{"formula": "molybdenum rhenium boride MoRe₅B₂", "sg": "No. 8", "case": "NSP calculation", "xc": "r2SCAN", "compression modulus [GPa]": 375}
{"formula": "CaZn2F6", "sg": "P63/mcm", "xc": "r2SCAN", "crystal density [g/cm3]": 4.01, "cohesive energy (E_coh) [eV/atom]": 4.25}
{"formula": "lithium copper oxide LiCuO", "sg": "No. 139", "xc": "r2SCAN", "total magnetic moment per atom [μ_B/atom]": 0.0}
{"formula": "CrITe", "sg": "No. 109", "case": "transition: Curie", "xc": "r2SCAN+rVV10 fit to orders, Monte Carlo", "Curie point from a fit to magnetic orderings [K]": 278}
{"formula": "mercury cadmium oxide Hg₂CdO₃", "sg": "No. 63", "xc": "r2SCAN+rVV10", "compression modulus [GPa]": 57}
{"formula": "zirconium chloride ZrCl₄", "sg": "No. 29", "xc": "r2SCAN+rVV10", "ΔHf [eV/atom]": -2.2, "observed": "ZrCl4 (P2/c): formation enthalpy = -980.5 kJ/mol (single crystal, 298 K)"}
{"formula": "CaSe", "sg": "F-43m", "xc": "r2SCAN", "ΔHf [eV/atom]": -2.0, "observed": "CaSe (Fm-3m): formation enthalpy = -1.91 eV/atom (298 K)"}
{"formula": "Co₂Ge₃S₄Se₄", "sg": "No. 82", "xc": "r2SCAN", "crystal density [g/cm3]": 4.27, "E_hull (compound itself excluded from the hull) [meV/atom]": 71, "cohesive energy (E_coh) [eV/atom]": 3.65}
{"formula": "B₂Mn₂NiO₆", "sg": "No. 58", "xc": "r2SCAN+U", "remark": "the magnetic order is undecided", "maximum on-site magnetic moment [μB]": 4.25, "magnetisation μ0M [T]": 0.21, "E(lowest non-FM order) − E(FM) [meV per magnetic atom]": -18}
{"formula": "sodium gadolinium manganese oxide Na₃GdMn₂O₆", "sg": "No. 2", "xc": "PBEsol", "ΔHf [eV/atom]": -2.0}
{"formula": "BiF₉Xe", "sg": "No. 1", "xc": "r2SCAN+D4", "ΔHf [eV/atom]": -1.4}
{"formula": "cesium zinc gold selenide CsZn₂AuSe₃", "sg": "No. 17", "xc": "r2SCAN", "ΔHf [eV/atom]": -0.8}
{"formula": "Br₂Cl₂Co", "sg": "No. 164", "xc": "r2SCAN+rVV10", "ΔHf [eV/atom]": -0.5}
{"formula": "Ba4Mo2O7", "sg": "C2/m", "xc": "r2SCAN+U", "crystal density [g/cm3]": 6.36, "E_hull (compound itself excluded from the hull) [meV/atom]": 48, "total DOS at the Fermi energy [per eV per atom]": 0.09}
{"formula": "Ni2Os(CN)6", "sg": "P-31m", "xc": "PBEsol", "crystal density [g/cm3]": 4.11}
{"formula": "calcium iron oxide Ca₂Fe₂O₅", "sg": "No. 123", "xc": "r2SCAN+U", "cell volume per atom [Å3/atom]": 12, "observed": "Ca2Fe2O5 (Pnma): volume = 12.38 Å³/atom (diffraction)"}
{"formula": "BaLaAgCuO4", "sg": "P4mm", "xc": "r2SCAN", "total magnetic moment per atom [μ_B/atom]": 0.0}
{"formula": "CaSe·2H₂O", "sg": "No. 99", "case": "compare: mixture", "xc": "LDA", "calculated Eg (LDA) [eV]": 3.10}
{"formula": "ordered InSb₀.₂₅As₀.₇₅", "sg": "No. 215", "xc": "HSE06", "calculated energy gap [eV]": 0.1}
{"formula": "rubidium palladium telluride Rb₂PdTe₂", "sg": "No. 71", "xc": "HSE06", "calculated energy gap [eV]": 1.1}
{"formula": "rubidium copper cadmium sulfide RbCuCd₃S₄", "sg": "No. 119", "xc": "r2SCAN", "cell volume per atom [Å3/atom]": 25}
{"formula": "lithium cobalt iron oxide Li₃Co₂Fe₂O₈", "sg": "No. 12", "xc": "PBE+U", "ΔHf [eV/atom]": -1.7}
{"formula": "strontium hafnium titanium oxide Sr₂HfTiO₆", "sg": "No. 87", "xc": "PBE", "crystal density [g/cm3]": 6.32, "E_hull (compound itself excluded from the hull) [meV/atom]": 13, "cohesive energy (E_coh) [eV/atom]": 6.59}
{"formula": "LiCu2Ga", "sg": "P63/mmc", "xc": "r2SCAN", "crystal density [g/cm3]": 6.16, "E_hull (compound itself excluded from the hull) [meV/atom]": 88, "cohesive energy (E_coh) [eV/atom]": 3.16, "total DOS at the Fermi energy [per eV per atom]": 0.36}
{"formula": "TlBiO2", "sg": "P-4", "xc": "HSE06", "calculated energy gap [eV]": 2.7}
{"formula": "BaCo2O4", "sg": "Ima2", "xc": "PBE+U", "total magnetic moment per atom [μ_B/atom]": 0.0}
{"formula": "BrCdF", "sg": "No. 59", "xc": "G₀W₀@r2SCAN", "minimum direct G0W0 band gap (r2SCAN starting point) [eV]": 4.54, "smallest vertical gap minus band gap by single-shot GW on r2SCAN orbitals [eV]": 0.13}
{"formula": "Ba2LaAl2NbO9", "sg": "P-3m1", "xc": "r2SCAN", "crystal density [g/cm3]": 6.43, "E_hull (compound itself excluded from the hull) [meV/atom]": 48, "cohesive energy (E_coh) [eV/atom]": 6.46}
{"formula": "cesium actinium bromide Cs₂AcBr₅", "sg": "No. 62", "xc": "HSEsol", "ΔHf [eV/atom]": -2.2}
{"formula": "C₃Cl₃N₃O₃", "sg": "No. 167", "xc": "r2SCAN+D4", "crystal density [g/cm3]": 1.94, "E_hull (compound itself excluded from the hull) [meV/atom]": 315}
{"formula": "GdAcO3", "sg": "Pnma", "xc": "r2SCAN", "total magnetic moment per atom [μ_B/atom]": 0.0}
{"formula": "ordered InTe₀.₅S₀.₅", "sg": "No. 31", "xc": "r2SCAN+rVV10", "compression modulus [GPa]": 28}